DFT results

Formula, Symmetry, Case, Theory, Remark, Theoretical E_gap [eV], expt.
ordered Hg₀.₅Cd₀.₅S₀.₅Te₀.₅, "P3m1, no. 156", using the HgZnSTe cell parameters, DFT (PBEsol), -, 0.00, -
Al₃B₅N₈, "P3m1, no. 156", at p = 1 GPa, r2SCAN meta-GGA, -, 0.00, -
ScGe₂SbSe₅, "P3m1, no. 156", "(0001) biaxial strain, ε = -2.25%", r²SCANh, -, 0.73, -
ordered CdSe₀.₅Te₀.₅, "P3m1, no. 156", "(0001) biaxial strain, ε = -1.5%", PBE+D2, -, 0.15, -
Sr₂TiSnO₆ (strontium titanium tin oxide), "I4/m, no. 87", "(001) biaxial strain, ε = +2.4%", HSE06 hybrid DFT, -, 4.28, -
ordered Cd₀.₂₅Zn₀.₇₅S, "P3m1, no. 156", "(0001)-plane biaxial strain: +2%, cell clamped out of plane", HSE06 hybrid DFT, -, 2.76, "Cd0.25Zn0.75S (alloy, P63mc): band gap 3.2 eV (film, optical absorption)"
TiCl3, -, sheet, r2SCAN meta-GGA, -, 0.00, -
polar orthorhombic hafnium oxide, "Pca2₁, no. 29", "uniaxially strained by -2.4% along [010], zero transverse strain", HSE06@PBE, -, 6.39, unstrained HfO2 (phase not stated): band gap 5.68 eV (approximate value)
LaAg₂ intermetallic, "Imma, no. 74", "(010) biaxial strain, ε = +2%", PBEsol+D3(BJ), -, 0.00, -
ordered Mg₀.₅Zn₀.₅O, "Cm, no. 8", -, DFT (PBE), -, 1.88, "Mg0.5Zn0.5O (alloy): band gap 4.5 eV (film, metastable solid solution)"
gamma′-AlNi₃, -, -, DFT (PBE), -, 0.00, "band gap 0 eV (Cu3Au type, a metal, no gap)"
YFeO₃ (yttrium orthoferrite), "P6₃/mmc, no. 194", "(0001) biaxial strain, ε = +3%", SCAN, not the ground state, 0.20, unstrained YFeO3 (Pnma): band gap 2.58 eV
CuGaCl₄ (copper gallium chloride), "P2/m, no. 10", -, DFT-LDA, -, 0.61, -
ordered Hf₀.₇₅Zr₀.₂₅Se₂, -, "2D sheet, uniaxial Δa/a_0 = +6%, with a the shortest lattice vector", HSE03, -, 1.15, -
CdPbO₂ (cadmium lead oxide), "P2₁/m, no. 11", -, PBE+D3(BJ), -, 0.83, -
Zn₂PCl, "P3m1, no. 156", "(0001) biaxial strain, ε = +2%", HSE06 hybrid DFT, -, 0.50, -
ordered In₀.₅Al₀.₅N, "P3m1, no. 156", -, DFT (PBE), -, 0.96, "In0.5Al0.5N (alloy, wurtzite, P63mc): optical gap 2.56 eV (film, sputtered on sapphire, degenerate n-type 10^20-10^21 cm-3, Burstein-Moss shifted)"
loellingite iron diarsenide, -, -, HSE06 hybrid DFT, -, 1.48, band gap 0.22 eV
Si2N2O, Cmc21, -0.8% biaxial strain in the (001) plane, PBEsol+D3(BJ), -, 5.23, -
Ba2ZrS4, I4/mmm, -, DFT (PBE), -, 0.63, -
ordered W₀.₅Mo₀.₅S₁.₂₅Se₀.₇₅, -, "2D sheet, +2.4% in-plane uniaxial strain perpendicular to the shortest lattice vector", HSE06@PBE, -, 1.97, -
Al₂B₂N₃P, "Amm2, no. 38", -, DFT (PBE), -, 0.15, -
ordered BiSbSe₀.₅S₁.₅Te, -, 2D sheet, DFT (PBE), -, 1.09, -
bct Sn, I4/mmm, -2.4% biaxial strain in the (110) plane, LAK, -, 0.00, "unstrained Sn (α): band gap 0.0 eV (0 K, direct)"